NaScO2 (I-42d); HSE06; volume 15.3 Å³ per atom; vs measured: NaScO2 (R-3m): volume 11.77 Å³/atom (diffraction)